Calculated properties

Within r2SCAN, WNb$_{2}$C$_{3}$ (space group P-3m1) (+2% biaxial strain in the (0001) plane) is found to have a calculated band gap of 0.00 eV.
cubic BaTiO3 (space group Pm-3m) (+2% biaxial strain in the (001) plane) was studied in PET-OMat-S (machine-learned potential), where its volume per atom equals 13.5 Å³ per atom. Experiment gives unstrained BaTiO3 (Pm-3m) a volume of 12.86 Å³/atom (diffraction).
Within optB88-vdW, AuBiNF (space group P3m1) is found to have a volume per atom of 19.4 Å³ per atom.
Within PBEsol, CuMn2AsSe4 (space group Cm) is found to have a shortest bond length from Mn to its first coordination sphere of 2.407 angstrom and a largest Mn–ligand distance in the first coordination shell of 2.508 angstrom.